SnSi7 (P-43m) | DFT (LDA) | K$_0$ 88 GPa
β-Sn$_3$N$_4$ (No. 176) | PBE+D3(BJ) | K$_0$ 106 GPa [experimental value: Sn3N4 (Fd-3m): bulk modulus = 158 GPa (powder, high-pressure X-ray diffraction in argon)]
Al$_2$GaIn$_3$P$_6$ (No. 156) | DFT-PBEsol | K$_0$ 75 GPa
Se (No. 152) | PBEsol+D3(BJ) | K$_0$ 43 GPa [experimental value: bulk modulus = 9.1 GPa (hexagonal, 298 K)]